ZrSeTe [R3m, #160] (using the MoSeTe cell parameters) was studied in DFT-r2SCAN, where its density of states within about 0.2 eV of the Fermi level equals 0.812 states/eV per atom and its mean Fermi velocity equals 3.410 10⁵ m/s.
Within rSCAN, rutile VO2 [P42/mnm] (no spin) is found to have a density of states within about 0.4 eV of the Fermi level of 0.785 states/eV per atom.
Within DFT (LDA), matlockite-type BaFBr is found to have a hole mass (harmonic mean over directions) of 1.056 m_e.
AgTaO3 [Pm-3m] (on the lattice of KTaO3) was studied in GW (G0W0 from PBE), where its calculated smallest direct gap equals 3.463 eV.
In the lab, unstrained Li2SrGeS4 (I-42m) shows a band gap of 3.75 eV (powder, optical absorption edge). Within GW (G0W0 from PBE), Li<sub>2</sub>SrGeS<sub>4</sub> [I-42m, #121] (+1.6% (001) biaxial strain) is found to have a calculated band gap of 3.7 eV.
Sr<sub>2</sub>TiBiO<sub>6</sub> [Fm-3m, #225] was studied in DFT-PBEsol, where its volume equals 14 Å³ per atom.
K<sub>4</sub>HI<sub>3</sub> [P4/mmm, #123] (using the K<sub>4</sub>HBr<sub>3</sub> cell parameters) was studied in SevenNet-0 (machine-learned potential), where its shear modulus (Hill average) equals 9.56 GPa, its Young's modulus (Hill average) equals 25.43 GPa, its elastic constant C11 equals 40.34 GPa, its elastic constant C12 equals 29.41 GPa, its elastic constant C13 equals 7.97 GPa and its elastic constant C33 equals 53.34 GPa.
A sheet of NbSnSe<sub>2</sub>Te<sub>2</sub> (biaxial in-plane strain ε = +2.4%) was studied in DFT-PBE (remark: doubtful), where its work function equals 5.0 eV.
W<sub>3</sub>MoS<sub>8</sub> [P-6m2, #187] was studied in PET-MAD-S 1.6+D3(BJ) (machine-learned potential), where its volume equals 18 Å³ per atom.
TiCd [P4/nmm, #129] (using the TiAg cell parameters) was studied in WC (remark: doubtful), where its mean Fermi velocity equals 3.047 10⁵ m/s.
Sn<sub>2</sub>Si<sub>3</sub>Ge<sub>4</sub>C [P3m1, #156] (at p = 4 GPa) was studied in DFT-PBE, where its change in volume equals -5.441 %.
Within DFT-PBE, Ga<sub>3</sub>AlO<sub>6</sub> [Cm, #8] ([100]–[010] shear strain: +1.5%) is found to have an electron effective mass of 0.26 electron masses.